AlTaO4 in C2/m by an optimally tuned hybrid with spin-orbit coupling -> theoretical band gap 6.84 eV
perovskite yttrium scandate by DD-RSH-CAM with spin-orbit coupling -> theoretical band gap 7.73 eV; vs observed: YScO3 (phase not stated): band gap = 5.8 eV (film, co-sputtered on Ge)
ThSiO4 in P21/c by r2SCAN meta-GGA -> theoretical band gap 5.36 eV
BeCdSn2P4 in I-4, start: r²SCAN by GW (G0W0@r2SCAN) -> theoretical band gap 1.65 eV
AlHf4N3 in P63/mmc by r2SCAN meta-GGA -> theoretical band gap 0.00 eV
CaO (quicklime) in Pm-3m, no. 221 by HSE06 hybrid DFT -> theoretical band gap 4.48 eV; vs observed: CaO (Fm-3m): band gap = 7.0 eV
SrAu2Zn3 in P6/mmm by r2SCAN meta-GGA -> theoretical band gap 0.00 eV
AsTeSe2 in C2/c, no. 15 by r2SCAN+D4 -> theoretical band gap 1.18 eV
KGdThTe6 in Imm2, no. 44 by r2SCAN meta-GGA -> theoretical band gap 0.30 eV
RbSO2F (rubidium fluorosulfite) in P2_1/m, no. 11 by an optimally tuned hybrid with spin-orbit coupling -> theoretical band gap 8.10 eV
ScAlO3 perovskite in Pnma by r2SCAN0 -> theoretical band gap 7.77 eV
Ag2GaAlTe4 in I-4 by DD-r2SCANH with spin-orbit coupling -> theoretical band gap 1.56 eV
cubic cadmium sulphide in F-43m, no. 216 by HSE06 hybrid DFT -> theoretical band gap 2.11 eV; vs observed: band gap = 2.42 eV (sphalerite, 298 K)
ZnTiN2 in P3m1 by HSE06 hybrid DFT -> theoretical band gap 2.15 eV
chalcopyrite zinc silicon arsenide in I-42d, no. 122 by HSE06 hybrid DFT -> theoretical band gap 1.77 eV; vs observed: band gap = 1.7 eV (chalcopyrite, 300 K, direct)
La2SnSe in R-3m, no. 166 by r2SCAN+rVV10 -> theoretical band gap 0.00 eV
Ba2Ga3Ge in Fmmm, no. 69 by r2SCAN meta-GGA -> theoretical band gap 0.00 eV
TlInS2 in R-3m by HSE06 hybrid DFT -> theoretical band gap 1.29 eV; vs observed: TlInS2 (C2/c): band gap = 2.2 eV (indirect)
Ba8Zr3Sb4O24 in I4/mmm, no. 139 by evGW0 -> theoretical band gap 5.90 eV
Cs2GeO2Se in P-1, no. 2 by HSE06 hybrid DFT -> theoretical band gap 3.80 eV
BaCdAsF in P4/nmm, no. 129 by HSE06 hybrid DFT -> theoretical band gap 1.65 eV
Ba3MgTaNbO9 in P3m1 by r2SCAN meta-GGA -> theoretical band gap 3.53 eV
CaO3 in Aea2 by r2SCAN+rVV10 -> theoretical band gap 2.96 eV
ZrGeSb in P4/nmm, no. 129 by r2SCAN+rVV10 -> theoretical band gap 0.00 eV